Computed values

With PET-MAD-S 1.6 (machine-learned potential), we obtain for a sheet of Si3H (remark: without LO-TO splitting) a top zone-centre optical mode of 2160 cm⁻¹.
Calculations on Zn [No. 220] with LDA yield an average volume per atom of 14.3 Å^3/atom. As measured, Zn (P63/mmc) has a volume of 15.21 Å³/atom (diffraction).
With r2SCAN+rVV10, we obtain for CoFeMnNi [No. 25] (under biaxial strain of -0.8% in the (001) plane) a magnetization M of 2.07 μ_B/atom. As measured, unstrained CoFeMnNi (fcc, Fm-3m) has a saturation moment per atom of 0.19 μB (as-cast, not at 0 K).
Calculations on cubic perovskite F₃KMn [No. 221] with r²SCAN yield a highest spin moment of any atom of 4.580 μ_B. As measured, it has an ordered moment of 5.1 μB (perovskite, for Mn, neutron diffraction).
With PBE, we obtain for rock salt BiY a Poisson's ratio (Voigt–Reuss–Hill average) of 0.265, a polycrystalline P-wave velocity of 3.490 km s⁻¹, a polycrystalline shear wave velocity of 1.973 km s⁻¹, a Debye temperature from elastic constants of 206.5 K and an average electron speed at the Fermi level of 6.989 10⁵ m/s.
With mBJ, we obtain for O₉Sr₃Ti₂Zr [No. 164] a hole effective mass (harmonic mean over directions) of 1.385 mₑ.
With AM05, we obtain for Cl₆Cs₂GaLi [No. 225] a computed electronic band gap of 2.55 eV.
Calculations on CoNi₂Si₆ [No. 139] (at 6 GPa) with PBEsol yield an average volume per atom of 12.3 Å^3/atom.
Calculations on Hf2GeSiO8 [R3m] with MACE-MPA-0+D3(BJ) (machine-learned potential) yield an average volume per atom of 24.3 Å^3/atom.
Calculations on CoPdSi₄ [No. 166] (-3% uniaxial deformation along [0001]) with AM05 yield a computed electronic band gap of 0.00 eV.
With PBEsol, we obtain for an atomically thin sheet of AlTe₄V (remark: not the ground state) a DOS near EF (about ±0.2 eV) of 0.573 states/eV per atom, a spin polarization P close to the Fermi level of 47.10 % and a highest spin moment of any atom of 0.951 μ_B.
Calculations on tetragonal HfO₂ (under biaxial strain of -3.6% in the (100) plane) with PBEsol (remark: without LO-TO splitting) yield a top zone-centre optical mode of 724 cm⁻¹. Experiment gives unstrained HfO2 (P21/c) a highest zone-centre phonon of 773 cm⁻¹ (Raman scattering).
With HSE06, we obtain for AgBiCs₂F₆ [No. 225] a computed min. direct gap of 5.105 eV.
Calculations on cubic Laves phase Co₂Hf (ferromagnetically ordered) with PBEsol (remark: doubtful: it includes the strain energy of another functional's geometry) yield a formation energy per atom of -0.37 eV/atom. In the lab, Co2Hf (Fd-3m) shows a formation enthalpy of -118.2 kJ/mol (298 K, direct synthesis calorimetry).
Calculations on TaNbC2 [P-6] with SevenNet-0 (machine-learned potential) yield an average volume per atom of 12.3 Å^3/atom.
With PET-OMat-S (machine-learned potential), we obtain for N₅Nb₂Ti₂Zr [No. 160] a formation energy per atom of -1.43 eV/atom.
Calculations on TaNb2CN2 [C2] (+2.4% biaxial strain in the (100) plane) with LDA yield an average volume per atom of 11.0 Å^3/atom.
With LDA, we obtain for HORb [No. 11] ((010) plane strained biaxially by +1.5%, remaining dimensions unchanged) a hole effective mass (harmonic mean over directions) of 1.701 mₑ, a total energy per atom referenced to zero strain of 1.004 meV per atom and an average of the two in-plane principal stresses (tension taken as positive) of 0.982 GPa.
With PBEsol, we obtain for wurtzite MgTe [No. 186] (at 3 GPa) a unit cell dimension a of 4.452 Å, a lattice parameter c of 7.233 Å, a ρ_calc of 4.064 g/cc, an avg. NN distance rNN of 2.720 Å, a minimum first-shell coordination distance d_min of Mg of 2.720 Å and a longest center-to-vertex distance in the Mg coordination polyhedron of 2.726 Å. Measurements on MgTe (hexagonal, P63mc) at ambient pressure find a density of 3.86 g/cm³. Measurements on MgTe (wurtzite, P63mc) at ambient pressure find a = 4.53, c = 7.406 Å (300 K).
Calculations on AgCu₂Ni [No. 166] with PBEsol yield a ρ_calc of 9.716 g/cc, an avg. NN distance rNN of 2.505 Å, a unit cell dimension a of 2.625 Å, a lattice parameter c of 25.23 Å and an average distance from the Ag site to its 12 nearest neighbors of 2.673 Å.
Calculations on As₂Sn₃ [No. 224] with AM05+SOC (remark: doubtful: the k-mesh, or the interpolation on it, may be too coarse) yield a DOS near EF (about ±0.2 eV) of 0.282 states/eV per atom.
Calculations on CMo₄N₃Ti₈ [No. 164] with MACE-MPA-0 (machine-learned potential) yield an average volume per atom of 13.2 Å^3/atom.
Calculations on CeO [Fm-3m] (-1.5% biaxial strain in the (111) plane, other dimensions held) with PBEsol yield an avg. NN distance rNN of 2.432 Å, a minimum first-shell coordination distance d_min of O of 2.432 Å and a longest center-to-vertex distance in the O coordination polyhedron of 2.432 Å.
Calculations on rock salt CaS (+1% uniaxial deformation along [001]) with B3LYP yield a computed min. direct gap of 4.789 eV. Measurements on unstrained CaS (NaCl structure, Fm-3m) find a smallest direct gap of 5.34 eV (2 K, at X).